[PBEsol] La2CoRh2Ni in C2/m, +1.6% uniaxial strain along [010], other dimensions held (remark: without LO-TO splitting): highest zone-center phonon = 238 cm-1
[PBEsol] BaCu2O2 in I4_1/amd, no. 141, at 3 GPa (remark: without LO-TO splitting): highest zone-center phonon = 617 cm-1
[SevenNet-0 (machine-learned potential)] B3GaN4 in P3m1: bulk modulus = 312 GPa
[PET-MAD-S 1.6 (machine-learned potential)] NaN3 in I4/mcm, no. 140: shear modulus (Hill average) = 16.48 GPa, Young's modulus (Hill average) = 42.15 GPa, elastic constant C11 = 62.28 GPa, elastic constant C12 = 48.16 GPa, elastic constant C13 = 5.19 GPa, elastic constant C33 = 56.04 GPa
[r²SCAN] Ga2Te3 in Cc, no. 9: density = 5.379 g/cm³, mean distance to the nearest neighbour = 2.601 Å, lattice constant a = 12.75 Å, lattice constant b = 7.320 Å, lattice constant c = 8.010 Å, β of the conventional cell = 120.4 ° [measured: Ga2Te3 (sphalerite, F-43m): density = 5.75 g/cm³]
[SG4] LaPt3Al2 in P6/mmm, no. 191, +6.75% shear strain between [0001] and [11-20]: theoretical band gap = 0.00 eV
[HSE06] ZrRhAl5 in P4/mmm, no. 123: bulk modulus = 123 GPa
[PET-OMat-S (machine-learned potential)] LaInTe2 in R3m, no. 160: volume = 38.4 Å³/atom
[vdW-DF2] NaLiSrSiO4 in I-4, no. 82, -3% biaxial strain in the (001) plane: energy relative to the unstrained cell = 9.428 meV/atom, mean in-plane stress, positive in tension = -3.754 GPa
[SCAN+rVV10] LiBiSSe in R3m, no. 160: formation energy = -0.79 eV/atom
[LDA] W3NbC4 in Amm2, no. 38: density of states within about 0.2 eV of the Fermi level = 0.387 states/eV per atom
[PBEsol] Sc2CS in R3m, +2% biaxial strain in the (0001) plane, other dimensions held (remark: without LO-TO splitting): highest zone-center phonon = 514 cm-1
[LDA] GaBiS2 in P2/c, no. 13: theoretical band gap = 0.00 eV
[r²SCAN] MoInO4 in Cmmm (remark: without LO-TO splitting): highest zone-center phonon = 799 cm-1
[PBEsol] Pt2AuIn in P4/mmm: volume = 16.4 Å³/atom
[HSE06] BaNi3Ga2 in P6/mmm, no. 191 (remark: without LO-TO splitting): highest zone-center phonon = 254 cm-1
[MACE-MPA-0 (machine-learned potential)] Hf2CrMn3 in R-3m, no. 166, -0.75% uniaxial strain along [1-100]: volume = 14.5 Å³/atom
[HSE06+D3] SeTe2 in P1, no. 1, -0.5% biaxial strain in the (001) plane: lattice constant a = 4.499 Å, lattice constant b = 7.065 Å, lattice constant c = 7.119 Å, density = 5.744 g/cm³, mean distance to the nearest neighbour = 2.619 Å, shortest distance from Se to its first shell of neighbours = 2.582 Å
[BEEF-vdW] AuSn2 in Pnnm, no. 58, +4.5% biaxial strain in the (010) plane (remark: doubtful: it relaxed to a cell whose proportions differ from the given one's by over 8%): volume = 27.9 Å³/atom [measured: unstrained AuSn2 (Pbca): volume = 23.88 Å³/atom (diffraction)]
[r²SCAN] VZr2 in P6/mmm, no. 191: formation energy = 0.21 eV/atom
[AM05] CV2 in P-3m1, no. 164, +3% uniaxial strain along [0001] (remark: without LO-TO splitting): highest zone-center phonon = 697 cm-1
[PBEsol] Ta2Ti2CN3 in P3m1, no. 156: transverse speed of sound in a polycrystal = 4.017 km/s, elastic Debye temperature = 610.9 K
[DD-RSH-CAM] M-type LuTaO4: theoretical band gap = 6.95 eV
[HSE06] CrMoRu in Imma, no. 74: theoretical band gap = 0.00 eV
[SOGGA] MgGeF6 in Fm-3m, no. 225 (remark: without LO-TO splitting): highest zone-center phonon = 683 cm-1
[SevenNet-l3i5+D3(BJ) (machine-learned potential)] cyclohexasulfur (S) (remark: doubtful: it relaxed to a cell whose proportions differ from the given one's by over 8%; without LO-TO splitting): highest zone-center phonon = 477 cm-1 [measured: highest zone-centre phonon = 471 cm⁻¹ (183 K, Raman)]
[r2SCAN+rVV10] Mn3FeRu2Ni3Ga3 in Imm2, no. 44: magnetic moment = 1.03 μB/atom
[r2SCAN+D3(BJ)-ATM] BaLa2ZnO5 in I4/mcm, no. 140: static dielectric constant = 29.4 [measured: static permittivity = 20.3 (polycrystal, microwave dielectric measurement)]
[r²SCAN] TiMoGeC3 in P3m1, no. 156, +0.8% biaxial strain in the (0001) plane: strain normal to the (0001) plane = -0.712 %
[PET-OMAD-S (machine-learned potential)] In2AlBAs4 in Amm2: volume = 22.8 Å³/atom
[HSE06+D3(BJ)] Sc3VO4Br4 in Fmm2, no. 42, at 6 GPa: theoretical band gap = 3.07 eV
[PBEsol] Zr3TiSi4 in Pm: elastic Debye temperature = 553.1 K